First-principles data

Compound & Symmetry & Case & Functional & Remark & Result & experimental value \\
\hline
VSn2 & P6222 & (0001) surface, 7.3 Å film & DFT (r2SCAN) & doubtful & surface energy 0.63 J/m2 & - \\
PuOs2Si2 & I4/mmm & (100) surface, 6.1 Å slab & DFT-PBEsol & - & work function 4.39 eV & - \\
Rb2IrF6 & Fm-3m & neutral Rb vacancy, 36-atom cell & optB88-vdW & doubtful: the average over energy may be far from the value at the Fermi level itself, and can even change the other way & density of states within about 0.4 eV of the Fermi level 0.570 states/eV per atom; spin polarisation near the Fermi level -66.87 % & - \\
CuI & P-3m1 & - & v2-sregTM & - & mean electron effective mass 0.24 m_e & CuI (F-43m): electron mass 0.33 m_e (weighted average over directions) \\
Ta2O5 & Pmmn & tin-for-tantalum substitution, doped with 12.5% tin & DD-RSH-CAM & - & theoretical widest gap near the Fermi level 3.235 eV; theoretical gap between filled and empty levels 0.000 eV; largest spin moment on one atom 0.094 μB & undoped Ta2O5 (phase not stated): band gap 4.0 eV \\
ScAl4N5 & Cm & silicon-for-nitrogen substitution (site 4 of 5), 1/15 substitution & DD-r2SCANH & doubtful & theoretical widest gap near the Fermi level 1.984 eV & Al0.8Sc0.2N (alloy, P63mc): band gap 5.0 eV (film, absorption edge from spectroscopic ellipsometry) \\
Ba4SrAu2O8 & I4/mmm & neutral Ba interstitial, 30-atom cell & hybrid DFT (HSE06) & - & theoretical widest gap near the Fermi level 1.236 eV; theoretical gap between filled and empty levels 1.016 eV; net spin moment of the cell 2 μB; largest spin moment on one atom 0.472 μB & - \\
Ga3Al4PAs6 & Cm & neutral Al-on-Ga antisite (next to 2 As and 2 P), 28-atom cell & PBE0 & - & theoretical widest gap near the Fermi level 2.744 eV; theoretical gap between filled and empty levels 2.744 eV & - \\
Ta5W4Ru & P4/mmm & - & HSE12s & - & density of states within about 0.4 eV of the Fermi level 0.480 states/eV per atom & - \\
Hf3C2N & P-3m1 & (10-10) surface, 11.2 Å film & DFT (r2SCAN) & - & density of states within about 0.2 eV of the Fermi level 0.299 states/eV per atom & - \\
Cu4InGaAl2S8 & Amm2 & - & PBEsol+D3(BJ) & doubtful: it includes the strain energy of another functional's geometry & energy of mixing from Cu2InAlS4 and Cu2GaAlS4 in the I-42m structure 3.553 meV/atom & - \\
Pt4NaNi11 & Amm2 & closely spaced impurity pair & SevenNet-l3i5 (machine-learned potential) & - & interaction energy of the pair (negative for attraction) -0.240 eV & - \\
Bi2O2S & C2/c & lead-for-bismuth substitution, 1/16 substitution & sX-LDA & - & theoretical widest gap near the Fermi level 1.287 eV; largest spin moment on one atom 0.227 μB & - \\
211 MAX phase Ta2AlC & - & antimony-for-tantalum substitution, 1/16 substitution & r2SCAN+SOC & - & density of states within about 0.4 eV of the Fermi level 0.341 states/eV per atom & - \\
Ta3Mo4 & R-3m & (0001) surface, 19.5 Å slab & DFT (r2SCAN) & - & mean distance to the nearest neighbour 2.692 Å; distance between the film's outermost nuclei 18.19 Å; shortest distance between two atoms 2.560 Å & - \\
Ba6CaMg & I4/mmm & (100) surface, 6.4 Å slab & DFT-PBEsol & - & work function 2.44 eV & - \\